Calculated properties

According to HSE12+SOC, the (11-20) surface plane of CsHgBiF6 (P312, no. 149) (6.2 Å film) (remark: doubtful: it includes the strain energy of another functional's geometry) has a surface energy of 0.09 J/m². At the DFT-HSE06 level, a neutral hafnium monovacancy (site 3 of 4) in Hf3TiN4 (C2/m, no. 12) (48-atom cell) shows a density of states within about 0.4 eV of the Fermi level of 0.249 states/eV per atom. At the DFT-HSE06 level, the (11-20) surface of CdZn4Se2Te3 (R3m) (6.3 Å film) shows a computed band gap of 2.58 eV. According to v2-sregTM, Sc4As2PSe (P2/m) has a density of states within about 0.4 eV of the Fermi level of 0.281 states/eV per atom. At the BEEF-vdW level, Mn4Rh3AuSb4 (P-43m) shows an energy of mixing from MnRhSb and MnAuSb in the F-43m structure of -20.1 meV/atom. According to DFT-PBEsol, Au substituting for Al in MgAl2O4 (Cmcm) (1 in 12) has a substitution energy of 9.81 eV. At the DFT-PBEsol level, a (100)-oriented film of CaPd4In2 (about 12 Å thick (on the ordered crystal's own axes), with Mg for the outermost Ca) shows a mean distance to the nearest neighbour of 2.664 Å, a height between the outermost atoms of 9.713 Å and a distance from a replaced site to the nearest atom of the rest of the film of 2.648 Å. At the DFT-HSE06 level, the (001) surface plane of Li3Ba2NbN4 (C2/c, no. 15) (19.1 Å film) shows a computed smallest direct gap of 2.383 eV. According to BEEF-vdW, a neutral Cu vacancy in Y3CuAl3 (P-1) (28-atom cell) has a density of states within about 0.4 eV of the Fermi level of 0.915 states/eV per atom. At the HISS level, the (010) surface plane of monoclinic GdNbO4 (11.0 Å film) shows a computed band gap of 5.72 eV. Measurements on GdNbO4 (C2/c) find an optical gap of 4.93 eV (from a fit that allows for excitons, at an unstated temperature, by diffuse reflectance, on a powder). At the r²SCAN+rVV10 level, neutral antisite manganese on the germanium sublattice in inverse Heusler Mn2CoGe (F-43m, no. 216) (32-atom cell) shows a density of states within about 0.4 eV of the Fermi level of 0.812 states/eV per atom, a spin polarisation near the Fermi level of -28.35 %, a net spin moment of the cell of 61.19 μB and a largest spin moment on one atom of 3.164 μB. At the DFT-HSE06 level, the (001) surface of Ti6CN2 (P42/mnm) (4.6 Å film) shows a computed band gap of 0.00 eV.